First-principles data

Al3P2As (space group Imm2) was studied in LDA (remark: without LO-TO splitting), where its highest Γ-point phonon frequency equals 437 cm⁻¹.
As measured, unstrained CrNbN (P4/nmm) has a volume of 11.36 Å³/atom (diffraction). Within PBE, Z-phase CrNbN (+2.4% isotropic strain within the (001) plane) is found to have a volume per atom of 12 Å^3/atom.
AgLiClBr (space group P4/mmm, tetragonal) (+1.2% isotropic strain within the (100) plane) was studied in PBE+D3 (remark: without LO-TO splitting), where its highest Γ-point phonon frequency equals 163 cm⁻¹.
BaCaNb<sub>2</sub>O<sub>6</sub> (barium calcium niobium oxide) (space group Pmm2, orthorhombic) was studied in MACE-MPA-0 (machine-learned potential) (remark: without LO-TO splitting), where its highest Γ-point phonon frequency equals 588 cm⁻¹.